DFT results

trigonal Cu1 Te2 Y1 (P3m1) / Slack's formula on r2SCAN's elastic constants / lattice thermal conductivity at 300 K by Slack's formula 5.1 W/(m K)
tetragonal As4 Fe4 Li5 (P4mm) / DFT (r2SCAN) / calculated least direct gap 0.35 eV
rhombohedral Be1 Hf1 O3 (R-3c) / DFT (PBE) / energy of formation -3.06 eV/atom
hexagonal B1 Be2 Mn3 W3 (P-62m) / a learned potential, on a structure that the potential relaxed and DFT didn't / volume by a learned potential, on a structure that it relaxed and DFT didn't 10.91 Å³ per atom / formation energy by a learned potential, on a structure that it relaxed and DFT didn't -0.198 eV per atom / energy above rivals by a learned potential, on a structure that it relaxed and DFT didn't 2 meV per atom
rhombohedral Fe1 O3 V1 (R-3) / r2SCAN+U+rVV10 / calculated band gap 0.54 eV
monoclinic Be1 Cl1 F1 (Cc) / r2SCANh / energy of formation -2.57 eV/atom
triclinic Cu1 F6 Mn1 Rb1 (P-1) / DFT (r2SCAN) / energy of formation -2.60 eV/atom
triclinic Cl14 Co2 Fe3 (P1) / r2SCAN+rVV10 / volume 22.5 Å³/atom
BaBi4Te4Se3 (P-3m1) / hybrid DFT (HSE06) / calculated least direct gap 0.71 eV
orthorhombic At4 Ba4 Cl1 N1 (I222) / r2SCAN+rVV10 / density 5.72 g/cm³ / energy above competing phases 15 meV/atom
orthorhombic lanthanum cuprate (La2CuO4) (Cmce) / DFT (PBE) / volume 14.0 Å³/atom; vs lab value: volume = 13.58 Å³/atom (diffraction)
orthorhombic Mg5 Ni2 O8 (Immm) / r2SCAN+U / density 4.23 g/cm³
trigonal K1 O6 Pt2 Sc1 (P-31m) / hybrid DFT (HSE06) / calculated least direct gap 3.92 eV
Fe7Rh2Ga (P4/mmm) / DFT (r2SCAN) / largest atomic moment 3.15 μB / magnetisation 1.90 T / size of the spin polarisation at Fermi level 50 % / lead of parallel spins over the best other order 14 meV per magnetic atom
rhombohedral Mg5 Pb2 Se7 (R-3m) / r2SCAN+rVV10 / energy above competing phases 40 meV/atom
L12 Cu3Au (Pm-3m) / DFT (PBE) / bulk modulus 142 GPa; vs lab value: bulk modulus = 152 GPa
LiPO3 (Aem2) / hybrid DFT (HSE06) / net moment 0.00 μB/atom
GdN (Fm-3m) / DFT (r2SCAN) / Young's modulus 276 GPa
tetragonal Ba3 S4 Sn1 Sr1 Te1 (P4/nmm) / DFT (r2SCAN) / energy of formation -1.97 eV/atom
tetragonal Au1 Cs2 I7 (I4/mmm) / r2SCAN+rVV10 / calculated least direct gap 0.88 eV
orthorhombic Au1 Cs2 Ge4 Rb1 (Pmn21) / hybrid DFT (HSE06) / calculated band gap 1.35 eV
monoclinic Cl2 I1 La2 (C2/m), gap: HSE06, wavelength: 589, thickness: 500 / r2SCAN+rVV10 with independent particles and HSE06's gap, where absorption reaches 1 per μm (remark: by direct transitions alone, 0.08 eV above the indirect gap) / photon energy at which absorption reaches 1 per μm 0.85 eV
orthorhombic Ga2 Ge4 Sr1 (Cmc21) / DFT (r2SCAN) / net moment 0.00 μB/atom
hexagonal Ca1 Mo1 N2 (P-6m2), spin polarisation off / DFT (r2SCAN) / calculated band gap 0.00 eV
RbAcSn2O6 (P4/mmm) / r2SCANh / energy of formation -2.37 eV/atom
tetragonal Mg2 Rh1 (I4/mmm) / DFT (PBE) / volume 17.3 Å³/atom
orthorhombic Li1 P1 Rb2 (Cmcm) / LAK / net moment 0.00 μB/atom
tetragonal Cu1 Na1 S2 Tl2 (P-4m2) / DFT (r2SCAN) / net moment 0.00 μB/atom
LiCaSb (Pnma) / hybrid DFT (HSE06) / calculated least direct gap 1.21 eV
monoclinic gadolinium niobate (GdNbO4) (C2/c) / DFT (PBEsol) / static permittivity 21.9
tetragonal Cs1 F5 Fe1 (P4/m) / r2SCAN+U / calculated band gap 1.71 eV
trigonal Cl6 Cs2 Th1 (P-3m1) / r2SCAN0 / calculated band gap 7.52 eV